With SevenNet-l3i5 (machine-learned potential), we obtain for ScAlO3 (space group Imma) a volume of 9.8 Å³/atom. As measured, ScAlO3 (Pnma) has a volume of 9.30 Å³/atom (293 K, diffraction).
With DFT-r2SCAN, we obtain for the point defect Te_Se (next to 2 Mo and 1 W) in orthorhombic NbW2MoSe8 (space group Pmm2) (1 out of 16) (remark: doubtful) a D(E) averaged from about 0.4 eV below to about 0.4 eV above EF of 0.256 states/eV per atom.